RbZnP in P-6m2 by DFT-PBEsol → mean atomic volume 25.4 Å3/atom
Zn2Si2Bi3Sb in P1 by PET-OMat-S+D3(BJ) (machine-learned potential) → mean atomic volume 29.7 Å3/atom
Hf2MnRh in P4/mmm by PET-OMat-S (machine-learned potential) → mean atomic volume 16.5 Å3/atom
AgBrCl in P21/m by r²SCAN+D4 → mean atomic volume 26.0 Å3/atom
IrAsTe in P213 by DFT-HSE06 → mean atomic volume 19.5 Å3/atom
Sr2TeBr2 in R-3m by SevenNet-l3i5+D3(BJ) (machine-learned potential) → mean atomic volume 36.3 Å3/atom
Ti4InSnC2 in P-6m2 by DFT-PBEsol → mean atomic volume 14.6 Å3/atom
BaCuSF (barium copper sulfide fluoride) in P4/nmm by DFT-r2SCAN → mean atomic volume 19.0 Å3/atom
Sr2SbNO3 in Cmcm by DFT-PBEsol → mean atomic volume 14.6 Å3/atom
HfVO4 in I41md by DFT (LDA) → mean atomic volume 10.7 Å3/atom
SrHOI in Pnma by DFT-r2SCAN → mean atomic volume 22.3 Å3/atom
CuZn2Al in Pmmn by DFT-r2SCAN → mean atomic volume 13.6 Å3/atom
CaMg5La2 in I4/mmm by DFT-r2SCAN → mean atomic volume 28.8 Å3/atom
KTlCu2Cl4 in I222 by PET-OMat-S (machine-learned potential) → mean atomic volume 28.7 Å3/atom
MgIn5O8 in F-43m by DFT-PBEsol → mean atomic volume 13.5 Å3/atom
La4Y2C3Se3 in C2/m by DFT-HSE06 → mean atomic volume 23.1 Å3/atom
PbS (lead monosulfide) in P63/mmc by DFT-PBEsol → mean atomic volume 25.9 Å3/atom [measured: PbS (Fm-3m): volume = 25.91 Å³/atom (150 K, diffraction)]
NaTl2CrCl6 in P-3m1 by DFT-r2SCAN → mean atomic volume 28.3 Å3/atom
Pb2CdS3 in Cmcm by PET-OMAD-S (machine-learned potential) → mean atomic volume 23.8 Å3/atom
MoRh4 in I4/m by DFT-r2SCAN → mean atomic volume 14.0 Å3/atom
In3Ga2AlP4Sb2 in Cm by DFT-PBEsol → mean atomic volume 25.6 Å3/atom
PtTa2Te2Se4 in C2/m by rVV10 → mean atomic volume 24.7 Å3/atom
Ba6ScPbO2 in Fm-3m by DFT-r2SCAN → mean atomic volume 33.7 Å3/atom
Co5Ni2 in C2/m by PET-OMat-S (machine-learned potential) → mean atomic volume 10.8 Å3/atom
Y4Ag4SeS3Te4 in Cm by DFT-PBEsol → mean atomic volume 25.0 Å3/atom
Nb (columbium) in Im-3m by rSCAN → mean atomic volume 17.9 Å3/atom [measured: volume = 18.56 Å³/atom (diffraction)]
Fe5Co3NiPd in Cm by DFT-PBEsol → mean atomic volume 11.5 Å3/atom
V4MoIr5 in P4/mmm by PET-OMat-S (machine-learned potential) → mean atomic volume 14.1 Å3/atom
BaMnP2Se8 in P-3 by MACE-MPA-0 (machine-learned potential) → mean atomic volume 25.5 Å3/atom
Cr4Ru in I4/m by MACE-MPA-0 (machine-learned potential) → mean atomic volume 12.2 Å3/atom
Ir7NiSnGe3 in Cm by DFT-r2SCAN → mean atomic volume 14.6 Å3/atom
HfZrTi2O8 in P422 by PET-OMAD-S (machine-learned potential) → mean atomic volume 10.3 Å3/atom